compound & space group & theory & result & experiment \\
\hline
kesterite-type Cu2GeS4Zn & - & optB86b-vdW & a-axis length 5.324 Å; c 10.566 Å & a = 5.343, c = 10.511 Å (295 K, neutron powder Rietveld refinement) \\
CCuNS & No. 61 & vdW-DF2 & a-axis length 6.889 Å; lattice constant b 11.224 Å; c 7.497 Å & a = 6.662, b = 10.994, c = 7.224 Å (diffraction, on the paper's own axes) \\
Fe2P & P-62m & MS2 & a-axis length 5.750 Å; c 3.410 Å & a = 5.868, c = 3.465 Å \\
cubic La2O3 & Ia-3 & optB88-vdW & a-axis length 11.381 Å & a = 11.38 Å (bixbyite type) \\
K3SbS4 & Cmc21 & vdW-DF2 & a-axis length 10.896 Å; lattice constant b 11.528 Å; c 7.838 Å & a = 10.731, b = 11.279, c = 7.709 Å (powder, 295 K, synchrotron X-ray diffraction, on the paper's own axes) \\
RbAuCl4 & C2/c & r2SCAN & a-axis length 12.443 Å; lattice constant b 5.890 Å; c 9.961 Å; β 101.26 deg & b = 5.902 Å (crystal structure determination, on the paper's own axes) \\
Cl2Cu3H6MgO6 & No. 164 & LDA & a-axis length 6.100 Å; c 5.610 Å & a = 6.273, c = 5.747 Å (293 K, diffraction) \\
AgGeYb & No. 189 & PBE+D3 & a-axis length 7.045 Å; c 4.212 Å & a = 7.05, c = 4.14 Å (ZrNiAl type, 298 K) \\